Computed values

[r2SCAN+rVV10] rhombohedral PbZrO3 [R3m]: average volume per atom = 14.6 Å³/atom [experiment: PbZrO3 (Pbam): volume = 14.25 Å³/atom (300 K, diffraction)]